{"formula": "hexagonal Cs5AgSe3", "sg": "P-62m, no. 189", "xc": "PET-OMat-S (machine-learned potential)", "bulk modulus K [GPa]": 11}
{"formula": "Cs2AgCrCl6", "sg": "P-3m1", "xc": "PET-OMat-S (machine-learned potential)", "bulk modulus K [GPa]": 9}
{"formula": "trigonal ordered Hg0.5Zn0.5S", "sg": "P3m1, no. 156", "xc": "SevenNet-l3i5 (machine-learned potential)", "bulk modulus K [GPa]": 57}
{"formula": "tetragonal Ca2SbF", "sg": "P4/mmm, no. 123", "xc": "SevenNet-0 (machine-learned potential)", "bulk modulus K [GPa]": 43}
{"formula": "MoSi2C3", "sg": "P3m1", "xc": "PET-OMat-S (machine-learned potential)", "bulk modulus K [GPa]": 205}
{"formula": "orthorhombic Zn5S3SeTe", "sg": "C222_1, no. 20", "xc": "PET-OMAD-S (machine-learned potential)", "bulk modulus K [GPa]": 67}
{"formula": "FeSi-type OsSi", "sg": "P213", "xc": "PET-OMat-S (machine-learned potential)", "bulk modulus K [GPa]": 206}
{"formula": "LaCeCu2Sn2", "sg": "P-3m1", "xc": "MACE-MPA-0 (machine-learned potential)", "bulk modulus K [GPa]": 57}
{"formula": "L12 AuCu3", "sg": "Pm-3m", "xc": "DFT-PBEsol", "bulk modulus K [GPa]": 171, "experiment": "bulk modulus 152 GPa"}
{"formula": "AlNO4", "sg": "P3121", "xc": "MACE-MPA-0+D3(BJ) (machine-learned potential)", "bulk modulus K [GPa]": 87}
{"formula": "trigonal Al3NAsSb", "sg": "P3m1, no. 156", "xc": "DFT (LDA)", "remark": "doubtful: the cell is unstable against strain in DFT", "bulk modulus K [GPa]": 71}
{"formula": "trigonal Hg2Zn2S3Se", "sg": "P3m1, no. 156", "xc": "PET-OMAD-S (machine-learned potential)", "bulk modulus K [GPa]": 61}
{"formula": "cubic ordered Sn0.875Si0.125", "sg": "P-43m, no. 215", "xc": "DFT-PBEsol", "bulk modulus K [GPa]": 46}
{"formula": "hexagonal Sn", "sg": "P6_3/mmc, no. 194", "xc": "DFT-r2SCAN", "bulk modulus K [GPa]": 43, "experiment": "Sn (I41/amd): bulk modulus 58.2 GPa (cast)"}
{"formula": "tetragonal BAlP2", "sg": "P-4m2, no. 115", "xc": "DFT-r2SCAN", "bulk modulus K [GPa]": 117}
{"formula": "trigonal Mg2HgSeTe2", "sg": "P3m1, no. 156", "xc": "DFT-PBEsol", "bulk modulus K [GPa]": 40}
{"formula": "tetragonal ordered Sc0.5In0.5N", "sg": "I4_1/amd, no. 141", "xc": "PET-MAD-S 1.6+D3(BJ) (machine-learned potential)", "bulk modulus K [GPa]": 200}
{"formula": "tetragonal ordered AlAs0.5Sb0.5", "sg": "P-4m2, no. 115", "xc": "PET-OMat-S (machine-learned potential)", "bulk modulus K [GPa]": 57}
{"formula": "orthorhombic IrCu3", "sg": "Pmm2, no. 25", "xc": "DFT-PBEsol", "bulk modulus K [GPa]": 211}
{"formula": "trigonal ZrSSe", "sg": "P3m1, no. 156", "xc": "SevenNet-0+D3(BJ) (machine-learned potential)", "bulk modulus K [GPa]": 41}
{"formula": "Cr6PSb5", "sg": "R32", "xc": "SevenNet-l3i5 (machine-learned potential)", "bulk modulus K [GPa]": 69}
{"formula": "cubic LuLaFe4", "sg": "F-43m, no. 216", "xc": "PET-OMat-S (machine-learned potential)", "bulk modulus K [GPa]": 76}
{"formula": "hexagonal BN", "sg": "P-6m2, no. 187", "xc": "rev-vdW-DF2", "bulk modulus K [GPa]": 140, "experiment": "BN (zinc blende, F-43m): bulk modulus 400 GPa (300 K)"}
{"formula": "hexagonal InP", "sg": "P6_3mc, no. 186", "case": "in the InAs lattice", "xc": "PET-MAD-S 1.6 (machine-learned potential)", "bulk modulus K [GPa]": 44, "experiment": "unstrained InP (F-43m): bulk modulus 71 GPa (from measured elastic constants)"}